| crystal | space group | system | experiment | method | result |
|---|---|---|---|---|---|
| tetragonal InTe | I4/mcm | +2.4% uniaxial strain along [001] | unstrained InTe (I4/mcm): band gap = 0.22 eV (polycrystal, optical absorption) | HISS | computed smallest direct gap 0.566 eV; median energy of the optical transitions 3.528 eV |
| SrTiV2O8 | C2/m, No. 12 | - | - | RS-DDH | computed smallest direct gap 4.422 eV |